α-quartz germanium oxide (space group P3121, trigonal), (0001) plane strained biaxially by -3% by HSE06 (remark: without LO-TO splitting) → highest Γ-point phonon frequency 966 cm-1; vs measured: unstrained GeO2 (P3121): highest zone-centre phonon 960 cm⁻¹ (Raman)
Al5P2As2Sb (space group Imm2, orthorhombic) by r2SCAN (remark: without LO-TO splitting) → highest Γ-point phonon frequency 435 cm-1
Zn5HgO6 (space group C2/m) by HSE06 (remark: without LO-TO splitting) → highest Γ-point phonon frequency 537 cm-1
Cd5ZnTe6 (space group P3m1, trigonal) by r2SCAN (remark: without LO-TO splitting) → highest Γ-point phonon frequency 182 cm-1